Calculated properties

C15 TmPt$_{2}$ was studied in r2SCAN, where its mean atomic volume equals 18.2 Å^3/atom. In experiments on TmPt2 (Fd-3m), the volume is 17.97 Å³/atom (diffraction).
Within HSEsol, antifluorite beryllium carbide is found to have a modulus of elasticity in shear (isotropic) of 253 GPa, an effective isotropic Young modulus Y of 546 GPa, an isotropic Poisson's ratio of 0.0786, a stiffness matrix element C11 of 619 GPa, a stiffness matrix element C12 of 14.2 GPa and a stiffness matrix element C13 of 14.2 GPa. Measurements on Be2C (Fm-3m) find a Young's modulus of 314.4 GPa (CaF2 type) and a Poisson's ratio of 0.1 (ceramic, 298 K, hot pressed, 92% dense, 90-96% pure).
Within optB88-vdW, Reuss's bound, as under hydrostatic pressure, orthorhombic cesium tetrachloromercurate [Pnma, No. 62] is found to have a bulk modulus of 13 GPa.
rocksalt ytterbium arsenide was studied in r2SCANh, where its local spin moment on Yb equals 0.50 μ_B. Experiment gives it an ordered moment of 0.85 μB (rock salt, for Yb, earlier experiment).
Within PBE, cubic cesium hexaiodostannate(IV) [Fm$\bar{3}$m, No. 225] is found to have a length of lattice vector a of 12.045 Å. In the lab, it shows a = 11.642 Å (cubic K2PtCl6 type, 300 K, powder XRD).
Within r2SCANh, cubic BZO [Pm$\bar{3}$m, No. 221] is found to have a static k value of 49.5. In experiments on BaZrO3 (Pm-3m), the static permittivity is 43 (ceramic, at 1 MHz).
Within r2SCAN+rVV10, BaMn2P2 [I4/mmm] is found to have a stiffness matrix element C33 of 93.7 GPa, a stiffness matrix element C44 of 32.3 GPa and a stiffness matrix element C66 of 43.8 GPa.
rhombohedral AgAsSe$_{2}$ [R$\bar{3}$m, No. 166] was studied in PBE+D3, where its length of lattice vector a equals 3.870 Å and its lattice constant c equals 19.253 Å. Measurements on it find a = 3.915, c = 20.376 Å (diffraction).